First-principles data

Q: What does PBEsol give for Pt₃Sn (No. 166)?
A: The atomic volume is 16.1 Å3/atom.
Experimentally, Pt3Sn (Pm-3m) has a volume of 16.00 Å³/atom (diffraction).

Task: estimate the MACE-MPA-0 (machine-learned potential) result for SnGe₂O₆ (No. 5).
Answer: atomic volume 15.7 Å3/atom

Task: estimate the AM05 result for HfSnGe3SiN8 (Pm).
Answer: atomic volume 13.4 Å3/atom

Task: estimate the PBEsol result for Hf₂TiN₃ (No. 164).
Answer: atomic volume 10.8 Å3/atom

Q: What does PBEsol give for Ba2Mg4Pb3Sb (P-4m2)?
A: The atomic volume is 29.6 Å3/atom.

Task: estimate the PBE result for CuAu-ordered AlGaN2 (P-4m2).
Answer: atomic volume 11.2 Å3/atom

Task: estimate the MACE-MPA-0+D3(BJ) (machine-learned potential) result for InGaS2 (R3m).
Answer: atomic volume 24.3 Å3/atom

Task: estimate the PBE+D3(BJ) result for Hg₂AsI (No. 160).
Answer: atomic volume 33.8 Å3/atom

Q: What does MACE-MPA-0 (machine-learned potential) give for Ba₂ZrRuO₆ (No. 225)?
A: The atomic volume is 14.3 Å3/atom.

Q: What does PBEsol give for In₃YN₄ (No. 11)?
A: The atomic volume is 13.0 Å3/atom.

Q: What does LDA give for In₃GaN₄ (No. 6)?
A: The atomic volume is 14.2 Å3/atom.

Q: What does MACE-MPA-0 (machine-learned potential) give for MgCd₂ZnTeSe₃ (No. 1)?
A: The atomic volume is 29.2 Å3/atom.

Task: estimate the PBE result for K4BePAs (R3m).
Answer: atomic volume 33.7 Å3/atom

Task: estimate the MACE-MPA-0 (machine-learned potential) result for Os₄GeSn₃ (No. 146).
Answer: atomic volume 16.8 Å3/atom

Q: What does SevenNet-0+D3(BJ) (machine-learned potential) give for gamma-GaSe?
A: The atomic volume is 24.8 Å3/atom.
In the lab, GaSe (P63/mmc) shows a volume of 24.24 Å³/atom (diffraction).

Task: estimate the rev-vdW-DF2 result for SnGeS2 (P21/m).
Answer: atomic volume 22.9 Å3/atom

Task: estimate the rev-vdW-DF2 result for WAsI (No. 6).
Answer: atomic volume 23.4 Å3/atom

Q: What does PBE give for HfVSi4 (Amm2)?
A: The atomic volume is 14.8 Å3/atom.

Task: estimate the PBEsol result for HfTiO₄ (No. 12).
Answer: atomic volume 12.6 Å3/atom

Q: What does PBEsol give for Al₄As₃P (No. 215)?
A: The atomic volume is 22.2 Å3/atom.

Task: estimate the PET-OMat-S (machine-learned potential) result for CoNi₃Ge₂Si₂ (No. 6).
Answer: atomic volume 12.8 Å3/atom

Task: estimate the PET-OMAD-S (machine-learned potential) result for Cu₂CdSnTe₄ (No. 42).
Answer: atomic volume 29.6 Å3/atom

Task: estimate the BLYP result for MgZn₃Si₄N₈ (No. 1).
Answer: atomic volume 11.0 Å3/atom

Q: What does LDA give for Mo₄S₅Se₃ (No. 6)?
A: The atomic volume is 18.0 Å3/atom.

Q: What does SevenNet-0 (machine-learned potential) give for Si3GeSn2 (P3m1)?
A: The atomic volume is 25.6 Å3/atom.

Q: What does SevenNet-l3i5 (machine-learned potential) give for CoNiSi₄ (No. 123)?
A: The atomic volume is 13.0 Å3/atom.

Q: What does PBE give for SnSi₃ (No. 42)?
A: The atomic volume is 25.2 Å3/atom.

Q: What does PBEsol give for pyrite-type MgTe₂ (No. 205)?
A: The atomic volume is 28.5 Å3/atom.
Experiment gives MgTe2 (Pa-3) a volume of 28.89 Å³/atom (diffraction).

Q: What does PBE+D3(BJ) give for BiSb3Se2Te4 (Pm)?
A: The atomic volume is 30.1 Å3/atom.

Q: What does r2SCAN give for AlN (Fm-3m)?
A: The atomic volume is 8.2 Å3/atom.
Experimentally, AlN (P63mc) has a volume of 10.43 Å³/atom (diffraction).

Task: estimate the MACE-MPA-0 (machine-learned potential) result for Fe₃Co (No. 65).
Answer: atomic volume 11.7 Å3/atom

Task: estimate the PBE+D3(BJ) result for Bi₂TeSe₂ (No. 12).
Answer: atomic volume 29.9 Å3/atom
Experiment gives Bi2TeSe2 (R-3m) a volume of 29.43 Å³/atom (diffraction).